First-principles data

## silica (SiO2) (Pna21)
MACE-MPA-0+D3(BJ) (machine-learned potential) results
formation energy per atom: -3.0 eV/atom
expt.: SiO2 (P3221): formation enthalpy -3.146 eV/atom (298.15 K, CODATA key value)

## titanium(IV) chloride (TiCl4) (P2/c)
PBE+D3(BJ) results
formation energy per atom: -1.7 eV/atom

## BiSnSbTe4 (R3m), 2D sheet, number of layers: 1
PET-OMat-S (machine-learned potential) results
remark: doubtful: it includes the strain energy of another functional's geometry
formation energy per atom: -0.2 eV/atom

## TiZr2SSe5 (Cm)
PBE+D3(BJ) results
formation energy per atom: -1.3 eV/atom

## rubidium germanium chloride (RbGeCl3) (P21/m)
LDA results
remark: doubtful: it includes the strain energy of another functional's geometry
formation energy per atom: -1.5 eV/atom

## BiInSb4Te9 (Cm)
PET-MAD-S 1.6+D3(BJ) (machine-learned potential) results
formation energy per atom: -0.2 eV/atom

## ordered GaP0.25As0.5Sb0.25 (Pmm2)
MACE-MPA-0 (machine-learned potential) results
formation energy per atom: -0.3 eV/atom

## Mg2Sc2InGaC4 (I-42m)
GGA-PBE results
formation energy per atom: 0.5 eV/atom

## Fe2TaVO8 (Amm2)
GGA-PBE results
formation energy per atom: -1.9 eV/atom

## Nb2TaCN2 (Immm)
GGA-PBE results
formation energy per atom: -0.9 eV/atom

## rock-salt aluminum nitride
r²SCAN results
formation energy per atom: -1.4 eV/atom
expt.: AlN (P63mc): formation enthalpy -76.1 kcal/mol (298 K, dissociation pressure)

## Bi4Se3SCl4 (Pm)
MACE-MPA-0+D3(BJ) (machine-learned potential) results
formation energy per atom: -0.8 eV/atom

## cubic BAs (F-43m)
PET-MAD-S 1.6 (machine-learned potential) results
formation energy per atom: -0.1 eV/atom

## Ti2ZrPb3O9 (Pm)
LDA results
remark: doubtful: it includes the strain energy of another functional's geometry
formation energy per atom: -2.7 eV/atom

## ordered W0.5Mo0.5PI (Pmc21)
rev-vdW-DF2 results
formation energy per atom: -0.1 eV/atom

## Mn7VCN (P4/mmm)
r²SCAN results
remark: doubtful: it includes the strain energy of another functional's geometry
formation energy per atom: 0.1 eV/atom

## Al2CO (P-6m2)
GGA-PBEsol results
formation energy per atom: -1.2 eV/atom

## Na6Li2HfO6 (P1)
WC results
remark: doubtful: it includes the strain energy of another functional's geometry
formation energy per atom: -1.9 eV/atom

## Cd2MgSe3 (I-4m2)
PET-OMat-S+D3(BJ) (machine-learned potential) results
formation energy per atom: -0.8 eV/atom

## Zn3BeO4 (Cm)
SevenNet-l3i5 (machine-learned potential) results
formation energy per atom: -1.7 eV/atom

## Ag3Co7Rh2 (P3m1)
MACE-MPA-0 (machine-learned potential) results
formation energy per atom: 0.2 eV/atom

## ordered PbTe0.25S0.5Se0.25 (Pmmm)
SevenNet-0 (machine-learned potential) results
formation energy per atom: -0.5 eV/atom

## Zr2Hf2CN3 (R-3m)
GGA-PBE results
formation energy per atom: -1.6 eV/atom

## SnHfO4 (Pmmm)
LDA results
remark: doubtful: it includes the strain energy of another functional's geometry
formation energy per atom: -2.9 eV/atom

## thallium arsenic selenide (Tl3AsSe3) (R3m)
PW91 results
remark: doubtful: it includes the strain energy of another functional's geometry
formation energy per atom: -0.3 eV/atom

## MnVB2 (Amm2)
MACE-MPA-0 (machine-learned potential) results
formation energy per atom: -0.7 eV/atom

## ScGaY2N4 (Pm)
GGA-PBEsol results
formation energy per atom: -1.3 eV/atom

## ordered W0.75Mo0.25S1.75Te0.25 (Cm), 2D sheet, number of layers: 1
PBE+D3(BJ) results
formation energy per atom: -0.7 eV/atom

## Lu2Y2SO5 (C2)
GGA-PBE results
formation energy per atom: -3.2 eV/atom

## V5TaN6 (P-62m)
GGA-PBEsol results
formation energy per atom: -1.3 eV/atom

## AgLaF4 (R-3m)
GGA-PBEsol results
formation energy per atom: -3.0 eV/atom

## karrooite (MgTi2O5) (Cmcm)
GGA-PBE results
remark: doubtful: it includes the strain energy of another functional's geometry
formation energy per atom: -2.9 eV/atom
expt.: formation enthalpy -2509 kJ/mol (298 K, NIST-JANAF thermochemical tables)